monoclinic ordered Ga₀.₈₇₅Al₀.₁₂₅P (Pm) by PBE0 -> calculated width of the largest electronic gap close to E_F 2.867 eV, calculated highest occupied to lowest unoccupied eigenvalue gap 2.867 eV
orthorhombic Lu₂CaO₄ (Cmcm) by PBE0-1/3 -> calculated width of the largest electronic gap close to E_F 6.337 eV, calculated highest occupied to lowest unoccupied eigenvalue gap 6.337 eV
Ag2In2S3Se (C2) by HSE -> calculated width of the largest electronic gap close to E_F 1.389 eV, calculated highest occupied to lowest unoccupied eigenvalue gap 1.389 eV
monoclinic InTlNa₂S₄ (P2/m), point defect Cd_Tl, 1/4 substitution by HSE -> calculated width of the largest electronic gap close to E_F 1.422 eV, calculated highest occupied to lowest unoccupied eigenvalue gap 0.000 eV, net spin magnetic moment per cell 1 μB, largest local magnetic moment (spin contribution) 0.079 μB
moissanite-6H (silicon carbide), point defect Re_Si (site 2 of 3), 1/24 substitution by r²SCAN -> calculated width of the largest electronic gap close to E_F 1.403 eV, calculated highest occupied to lowest unoccupied eigenvalue gap 0.000 eV [measured: undoped SiC (6H, P63mc): band gap = 3.0 eV (300 K)]
orthorhombic ZrMgN₂ (Pnma) by HSEsol -> calculated width of the largest electronic gap close to E_F 2.391 eV, calculated highest occupied to lowest unoccupied eigenvalue gap 2.391 eV
triclinic NiSe₂V₂O₁₀ (P1̄) by DSH -> calculated width of the largest electronic gap close to E_F 3.755 eV, calculated highest occupied to lowest unoccupied eigenvalue gap 3.755 eV, largest local magnetic moment (spin contribution) 1.842 μB
monoclinic ordered AlP₀.₁₂₅As₀.₆₂₅Sb₀.₂₅ (Pm), point defect V_Sb (q = 0) (site 2 of 2), periodic cell with 64 atoms by HSE -> calculated width of the largest electronic gap close to E_F 0.774 eV, calculated highest occupied to lowest unoccupied eigenvalue gap 0.774 eV, net spin magnetic moment per cell 1 μB, largest local magnetic moment (spin contribution) 0.124 μB
orthorhombic ordered Cd₀.₅Zn₀.₅S₀.₇₅Se₀.₂₅ (Fmm2), point defect Sᵢ (q = 0), periodic cell with 32 atoms by DD-RSH-CAM -> calculated width of the largest electronic gap close to E_F 2.536 eV, calculated highest occupied to lowest unoccupied eigenvalue gap 2.536 eV
triclinic BiAs₂S₄ (P1), point defect Te_Bi (site 1 of 2), 1/4 substitution by HSE -> calculated width of the largest electronic gap close to E_F 1.599 eV, calculated highest occupied to lowest unoccupied eigenvalue gap 0.000 eV
Ca2CoCuN2 (Pmmm), neutral Cu-on-Ca antisite, 24-atom cell by r²SCAN (remark: doubtful: the moment doesn't fit the electron count, so bands are partly filled on this k-mesh) -> calculated width of the largest electronic gap close to E_F 0.413 eV, calculated highest occupied to lowest unoccupied eigenvalue gap 0.000 eV
monoclinic SnAg₂SSe₂ (Cm), point defect Mg_Ag, 1/12 substitution by r²SCAN -> calculated width of the largest electronic gap close to E_F 0.222 eV, calculated highest occupied to lowest unoccupied eigenvalue gap 0.000 eV
monoclinic Zr₂La₂GeO₉ (C2/m), point defect Ge_Zr (q = 0) (site 1 of 2), periodic cell with 28 atoms by TASK -> calculated width of the largest electronic gap close to E_F 4.848 eV, calculated highest occupied to lowest unoccupied eigenvalue gap 4.848 eV
orthorhombic AlZnNO (Pca2₁), point defect C_N, 1/8 substitution by B1WC -> calculated width of the largest electronic gap close to E_F 1.641 eV, calculated highest occupied to lowest unoccupied eigenvalue gap 1.641 eV, net spin magnetic moment per cell 1 μB, largest local magnetic moment (spin contribution) 0.324 μB
SiO2 (P1) by BEEF-vdW -> calculated width of the largest electronic gap close to E_F 5.415 eV, calculated highest occupied to lowest unoccupied eigenvalue gap 5.415 eV [measured: SiO2 (phase not stated): band gap = 9.0 eV (indirect)]
wolframite-type nickel molybdate (P2/c) by HISS (remark: not the ground state) -> calculated width of the largest electronic gap close to E_F 3.922 eV, calculated highest occupied to lowest unoccupied eigenvalue gap 3.922 eV, largest local magnetic moment (spin contribution) 1.773 μB [measured: band gap = 1.7 eV (polycrystal, 295 K, optical reflectance edge); NiMoO4 (C2/m): ordered moment = 1.45 μB (for Ni, 1.5 K, neutron powder diffraction)]